DFT results

formula  space group  system  observed  theory  remark  result
ordered In0.5Al0.5N  P3m1, no. 156  -  -  DFT (LDA)  doubtful  average ε∞ 6.069; isotropically averaged refractive index n(λ → ∞) 2.464
ordered Ga0.5Al0.5P0.5Sb0.5  R3m, no. 160  biaxially strained by -2.25% in the (0001) plane  -  DFT-PBEsol  -  elastic strain energy 10.55 meV/atom; avg. in-plane stress (+ = tension) -3.189 GPa
ordered PbS0.25Se0.75  Pmm2, no. 25  -  -  DFT (LDA)  doubtful: the gap is so narrow that the bands may be inverted  electron effective mass m* 0.12 m_e
HfSSe  P3m1, no. 156  uniaxially strained by -3% along [0001]  -  rev-vdW-DF2  -  elastic strain energy 3.276 meV/atom; uniaxial stress σ (positive in tension) -1.617 GPa
BaSr2Cl6  P-6, no. 174  biaxially strained by -3% in the (0001) plane  -  HSE06@PBE  -  computed band gap 6.2 eV
BC2O  Pmm2, no. 25  -  -  DFT-PBEsol  -  formation energy from the elements -0.2 eV per atom
IrCo2NiSi8  R3m, no. 160  -  -  PET-OMat-S (machine-learned potential)  -  min. optical phonon freq. at Γ (imag. as negative) 62.91 cm-1
rock-salt sodium iodide  -  -  shear modulus = 8.6 GPa (rock salt, single crystal, 295 K, Hill average of single-crystal constants, ultrasonic pulse), Young's modulus = 22 GPa, C11 = 30.25 GPa, C12 = 9.15 GPa (NaCl type, single crystal, 298 K), C44 = 7.36 GPa (cubic, single crystal, 298 K)  DFT (LDA)  -  VRH shear modulus G 12.01 GPa; isotropic Young's modulus in the Voigt–Reuss–Hill (VRH) scheme 30.25 GPa; elastic stiffness coefficient c11 46.89 GPa; elastic stiffness coefficient c12 7.95 GPa; elastic stiffness coefficient c44 8.60 GPa
HfWO4  Cmmm  -  -  PET-MAD-S 1.6 (machine-learned potential)  -  volume 12 Å^3/atom
Mg14CuMnO16  P4/mmm, no. 123  (001) plane strained biaxially by -2.4%, remaining dimensions unchanged  -  DFT-PBEsol  doubtful  total magnetic moment per atom 0.2 μB per atom
Cs4GaNbCl12  R-3m  -  -  SevenNet-0 (machine-learned potential)  -  volume 35 Å^3/atom
YAl3N4  Pm-3m, no. 221  -  -  DFT (r2SCAN)  -  volume 10 Å^3/atom
WO2 (tungsten dioxide)  -  2D sheet  -  HSE06@PBE  -  computed band gap 2.2 eV
ordered CoPdSi0.5Ge0.5  Pm, no. 6  with the lattice vectors of Co2Ni2SiGe  -  DFT-PBE  -  ⟨dNN⟩ 2.278 Å; average of the 13 shortest interatomic distances from the Pd site 2.613 Å
NbN  Fm-3m  at 9 GPa  -  PET-OMat-S (machine-learned potential)  without LO-TO splitting  ω_max(Γ) 378 cm-1
InB4As5  R3m, no. 160  -  -  GFN1-xTB (tight binding)  -  density of states within about 0.2 eV of the Fermi energy 0.202 states/eV per atom
Cs4HfSnCl12  R-3m, no. 166  biaxially strained by +1.5% in the (10-10) plane  -  HSE06@PBE  -  computed smallest direct gap 4.335 eV
HfO2 (hafnia)  P42/nmc, no. 137  uniaxially strained by -1% along [001]  -  DFT-PBEsol  -  average strain perpendicular to the loading direction 0.113 %
MnP-type iron monophosphide  Pnma, no. 62  [100], [001] shear strain component = +3%  unstrained FeP (orthorhombic MnP-type, Pnma): ordered moment = 0.4 μB (for Fe, neutron powder diffraction)  DFT-PBEsol  -  density of states within about 0.2 eV of the Fermi energy 0.289 states/eV per atom; maximum spin magnetic moment on a single atom 0.579 Bohr magnetons; elastic strain energy 4.966 meV/atom; stress in shear 4.835 GPa
InGaAl2O6  Cm  +1.5% biaxial strain in the (010) plane, other dimensions held  -  DFT-PBEsol  -  electron effective mass m* 0.29 m_e
ordered Ge1.5Si1.5N4  P-6, no. 174  -  -  DFT (LDA)  -  formation energy from the elements -0.9 eV per atom
W6Mo  Fmmm, no. 69  (010) plane strained biaxially by +2%, remaining dimensions unchanged  -  DFT-PBE  -  density of states within about 0.2 eV of the Fermi energy 0.506 states/eV per atom; elastic strain energy 26.77 meV/atom; avg. in-plane stress (+ = tension) 12.66 GPa
1T-NbSe2  P-3m1  -  -  GFN1-xTB (tight binding)  -  density of states within about 0.2 eV of the Fermi energy 1.206 states/eV per atom; ⟨vF⟩ 2.068 10⁵ m/s
Zn5MnSe2Te4  Cm, no. 8  -  -  DFT-PBE  -  average of the 4 shortest interatomic distances from the Zn site 2.623 Å
MgPbSSe  R3m, no. 160  biaxially strained by -2.4% in the (11-20) plane  -  DFT-PBE  -  volume 23 Å^3/atom
ordered Ta0.5Nb0.5Ru  I4/mmm, no. 139  P = 10 GPa  -  DFT-PBE  -  density of states within about 0.2 eV of the Fermi energy 1.062 states/eV per atom; ⟨vF⟩ 4.223 10⁵ m/s
CoZnO2  Cm, no. 8  -  -  rigid-ion Morse (force field)  -  volume 12 Å^3/atom
Sc2Ge2Se5  P-3m1, no. 164  -  -  PBE+D2  -  volume 23 Å^3/atom
Li2IrMoO6  R-3, no. 148  -  -  DFT (LDA)  -  total magnetic moment per atom 0.1 μB per atom
TiO2 (titania)  P42/nmc, no. 137  -  TiO2 (anatase, I41/amd): electron mass = 1 m_e (single crystal)  DFT-PBE  -  electron effective mass m* 0.78 m_e
CePbAl2O6  R32, no. 155  biaxially strained by -3.6% in the (0001) plane  -  DFT-PBE  -  volume 11 Å^3/atom
K2MoCl6 (potassium hexachloromolybdate(IV))  Fm-3m, no. 225  -  -  DFT-PBEsol  -  density of states within about 0.2 eV of the Fermi energy 0.551 states/eV per atom; spin polarization near the Fermi level 100 %